{"formula": "Mg4Au3Cu", "sg": "R-3m", "case": "Ga substituting for Au (14-fold site), 1 in 12", "xc": "WC", "remark": "doubtful: it includes the strain energy of another functional's geometry", "substitution energy E_sub [eV]": 0.95}
{"formula": "Ga7As5Sb2", "sg": "Cm, monoclinic", "xc": "HSE06", "theoretical largest spacing between adjacent energy levels near the Fermi level [eV]": 0.262, "theoretical energy of the lowest unoccupied state relative to the highest occupied state [eV]": 0.262}
{"formula": "Sc4Cu2ZnAl", "sg": "R-3m, rhombohedral", "xc": "GGA-PBEsol", "lowest zone-center optical phonon frequency (negative if imaginary) [cm-1]": 75.87}
{"formula": "Au5Cu4Ga2", "sg": "C2/m, monoclinic", "case": "(100) facet, 8.6 Å film", "xc": "HSE06", "E_vac − E_F [eV]": 4.49}
{"formula": "Sc3SiTe2", "sg": "C2/m, monoclinic", "case": "P_{Te} (site 2 of 3), 1 in 12", "xc": "GGA-PBEsol", "N(E) within ~0.4 eV of E_F [states/eV per atom]": 0.361}
{"formula": "Zn2GeSiN4", "sg": "I-42m", "case": "P substituting for N, 1 in 16", "xc": "GGA-PBEsol", "theoretical largest spacing between adjacent energy levels near the Fermi level [eV]": 0.521, "theoretical energy of the lowest unoccupied state relative to the highest occupied state [eV]": 0.521}
{"formula": "ZnSe", "sg": "Fm-3m", "xc": "LDA", "volume per atom [A^3/atom]": 17.9, "experiment": "ZnSe (F-43m): volume 22.55 Å³/atom (diffraction)"}
{"formula": "Cu6NbWTe8", "sg": "P-4m2, tetragonal", "case": "neutral Te_{i}, 32-atom cell", "xc": "BEEF-vdW", "N(E) within ~0.4 eV of E_F [states/eV per atom]": 0.314}